L12 scandium trialuminide by DFT-PBEsol => ΔH_f -0.47 eV/atom [observed: formation enthalpy -174 kJ/mol (L12 ordered cubic, 300 K)]
tetragonal CsAuI3 perovskite by AM05 => ΔH_f -0.69 eV/atom
monoclinic tungsten dioxide by MS2 => ΔH_f -1.90 eV/atom [observed: formation enthalpy -570 kJ/mol (298 K)]
GaMo4S8 (F-43m) by MS2 => ΔH_f -0.83 eV/atom
NaYTe4O10 (P42/nbc) by vdW-DF2 => ΔH_f -1.74 eV/atom
FeV2O4 (Fd-3m) by hybrid DFT (HSE06) => ΔH_f -2.45 eV/atom
ZrSiS (P4/nmm) by optB86b-vdW => ΔH_f -1.32 eV/atom
Re4Si7 (Cm) by HSE06, corrected for spin-orbit coupling => ΔH_f -0.50 eV/atom
chalcopyrite copper gallium diselenide (I-42d) by rev-vdW-DF2 => ΔH_f -0.46 eV/atom [observed: formation enthalpy -316.6 kJ/mol, or -0.8203 eV/atom]
HoAu2 (I4/mmm) by BLYP => ΔH_f -0.97 eV/atom
CrF3 (R-3c) by r²SCAN+D4 => ΔH_f -3.13 eV/atom [observed: formation enthalpy -1173 kJ/mol, or -3.039 eV/atom (298 K)]
NaCl-type thulium arsenide by DFT-PBE => ΔH_f -1.51 eV/atom [observed: formation enthalpy -72.8 kcal/mol (NaCl structure)]
zinc-blende boron arsenide by BLYP => ΔH_f 0.03 eV/atom
BaGa2Si2O8 (C2/c) by DFT-PBE => ΔH_f -2.54 eV/atom
orthorhombic cesium sulfate by DFT (r2SCAN) => ΔH_f -2.04 eV/atom [observed: formation enthalpy -1420 kJ/mol (II, 298 K)]
Cs3Cu2I5 (Pnma) by LAK => ΔH_f -1.17 eV/atom